Computed values

Crystal & Symmetry & System & Functional & Volume [Å³/atom] & lab value \\
\hline
NiV$_{2}$Si$_{2}$ & P4/mbm, tetragonal & - & PBEsol & 12.3 & - \\
SrAl2GaSi & I4mm & - & PBEsol & 20.1 & - \\
WRuCoPt & Pmmm & - & PBEsol & 13.4 & - \\
InYAgNaI$_{6}$ & R3, rhombohedral & -2% isotropic strain within the (0001) plane & PBEsol & 37.3 & - \\
Mg$_{2}$BaLi$_{2}$Ge$_{2}$ & R$\bar{3}$m, rhombohedral & - & PET-OMAD-S (machine-learned potential) & 22.3 & volume 22.88 Å³/atom (298 K, diffraction) \\
PbTi & Cmcm, orthorhombic & - & PBEsol & 21.4 & - \\
Cl1 Lu1 O4 P2 & No. 123 & - & PBEsol & 12.3 & - \\
thortveitite-type Co$_{2}$As$_{2}$O$_{7}$ & - & - & HSE06 & 12.0 & Co2As2O7 (P-1): volume 11.81 Å³/atom (295 K, diffraction) \\
ordered Ge$_{0.5}$Si$_{0.5}$O$_{2}$ & Cmmm, orthorhombic & - & r2SCAN & 8.6 & - \\
Ga$_{4}$N$_{3}$As & P3m1, trigonal & +1.5% isotropic strain within the (10$\bar{1}$0) plane & GFN1-xTB (tight binding) & 15.9 & - \\
NbLiTe$_{2}$ & P6$_{3}$/mmc, hexagonal & - & SCAN0 & 22.2 & - \\
AlGa$_{3}$N$_{3}$P & P3m1, trigonal & - & MACE-MPA-0 (machine-learned potential) & 13.3 & - \\